Computed values

| formula | symmetry | system | theory | remark | result | lab value |
|---|---|---|---|---|---|---|
| MgZnSSe | P63mc | at 2 GPa | r²SCAN | - | volume 22.0 Å³ per atom | - |
| CrO (chromium(II) oxide) | No. 131 | - | HSE | not the ground state | net magnetic moment 2.00 μB per atom | - |
| Pb₄Si₃C | No. 156 | - | HSE12 | - | bulk modulus 57 GPa | - |
| tetragonal barium peroxide | - | - | r²SCAN | - | volume 16.6 Å³ per atom | volume = 16.52 Å³/atom (diffraction) |
| Lu-Ag-Ga compound Lu₃AgGa₂ | No. 123 | - | r²SCAN | - | volume 21.3 Å³ per atom | - |
| Ga₂AlB₂P₅ | No. 160 | - | GGA-PBEsol | - | calculated smallest direct gap 0.756 eV | - |
| Rb₂Li₂CaZnSe₄ | No. 21 | +3.38% shear strain between [010] and [001] | GGA-PBEsol | - | energy relative to the unstrained cell 0.582 meV/atom; shear stress 0.208 GPa | - |
| RbBaCO₃F | No. 187 | - | GGA-PBEsol | doubtful: the cell is unstable against strain in DFT | Young's modulus (Hill average) 28.16 GPa; Poisson's ratio (Hill average) 0.385; longitudinal speed of sound in a polycrystal 3.763 km/s; transverse speed of sound in a polycrystal 1.630 km/s; elastic Debye temperature 206.5 K | - |
| AgBi₃O₆ (silver bismuth oxide) | No. 10 | - | DFT-LDA | doubtful: it includes the strain energy of another functional's geometry | formation energy -1.23 eV per atom | - |
| vanadium aluminum carbide MAX phase | - | -1.5% biaxial strain in the (10-10) plane, other dimensions held | HSE | - | density of states within about 0.2 eV of the Fermi level 0.407 states/eV per atom; energy relative to the unstrained cell 8.281 meV/atom; mean in-plane stress, positive in tension -7.868 GPa | - |
| Al₅N₂P₂As | No. 44 | - | GGA-PBEsol | - | transverse speed of sound in a polycrystal 4.357 km/s; elastic Debye temperature 573.4 K | - |
| NaScOsH₆ (sodium scandium osmium hydride) | No. 216 | at 8 GPa | GGA-PBEsol | without LO-TO splitting | highest zone-center phonon frequency 2024 cm⁻¹ | - |
| Al₄HfTiO₁₀ (aluminum hafnium titanium oxide) | No. 38 | - | r²SCAN+D3(BJ) | - | mean electron effective mass 3.98 electron masses | - |
| Mg3BN3 | P63/mmc | +0.75% biaxial strain in the (0001) plane | r²SCAN+rVV10 | - | energy relative to the unstrained cell 0.879 meV/atom; mean in-plane stress, positive in tension 1.709 GPa | - |
| Pd-Al compound Pd₄Al₃ | No. 71 | - | optB88-vdW | - | calculated band gap 0.00 eV | - |
| CaCo₂O₆ (calcium cobalt oxide) | No. 162 | +1.5% uniaxial strain along [11-20] | HSE | doubtful: the run may have ended in a false, metastable or unconverged electronic or spin state | spin polarisation near the Fermi level -100 % | - |
| InSnSb (indium tin antimonide) | No. 156 | - | SevenNet-l3i5 (machine-learned potential) | without LO-TO splitting | highest zone-center phonon frequency 110 cm⁻¹ | - |
| BaSiO₃ (barium metasilicate) | No. 166 | -4.5% uniaxial strain along [1-100] | GGA-PBEsol | - | lowest optical phonon at the zone centre (negative if imaginary) 106.8 cm⁻¹; mean electronic relative permittivity 3.999; long-wavelength refractive index (mean over directions) 2.000 | unstrained BaSiO3 (P212121): refractive index = 1.67 |
| Au4Se4Br3Cl | P1 | - | r²SCAN | without LO-TO splitting | highest zone-center phonon frequency 324 cm⁻¹ | - |
| SrCuP (strontium copper phosphide) | No. 187 | - | PET-OMAD-S (machine-learned potential) | - | volume 20.2 Å³ per atom | - |
| Na₂AsPS₄ | No. 1 | - | r²SCAN | without LO-TO splitting | highest zone-center phonon frequency 511 cm⁻¹ | - |
| BaC2 | C2/m | on the lattice of CaC2 | GGA-PBEsol | doubtful | long-wavelength refractive index (mean over directions) 2.527 | - |
| La-Zn-Cd compound La₃ZnCd₂ | No. 123 | - | HSE | - | formation energy -0.37 eV per atom | - |
| Y2O2Se | P-3m1 | +2.4% biaxial strain in the (0001) plane | r²SCAN | - | calculated smallest direct gap 3.001 eV | - |
| Sc-Zr-Ni-Zn compound ScZrNiZn | No. 99 | - | PET-OMat-S (machine-learned potential) | - | volume 17.4 Å³ per atom | - |
| SnCd2Hg2Se5 | I-4m2 | - | r²SCAN | without LO-TO splitting | highest zone-center phonon frequency 179 cm⁻¹ | - |
| Ir-Rh-Zn-Al compound IrRhZnAl | No. 216 | -1.6% biaxial strain in the (110) plane | OFR2 | - | volume 13.0 Å³ per atom | - |
| Sr7CaN4 | R3m | - | r²SCAN | - | density 3.381 g/cm³; mean distance to the nearest neighbour 2.540 Å; lattice constant a 7.607 Å; lattice constant c 20.86 Å; mean distance from the N site to its 6 nearest neighbours 2.578 Å | - |
| CsMgSbCl₆ | No. 149 | - | r²SCAN | - | lowest optical phonon at the zone centre (negative if imaginary) 28.89 cm⁻¹; mean electronic relative permittivity 2.802; long-wavelength refractive index (mean over directions) 1.674; birefringence (extraordinary less ordinary index) -0.138 | - |
| RbCdIrBr4Cl2 | C2 | +1.2% biaxial strain in the (100) plane | HSE | - | calculated smallest direct gap 3.368 eV | - |
| In2Ga2N3As | Cm | - | GGA-PBEsol | - | formation energy -0.04 eV per atom | - |
| CaYAgTe₃ (calcium yttrium silver telluride) | No. 63 | - | r²SCAN | - | calculated band gap 1.04 eV | - |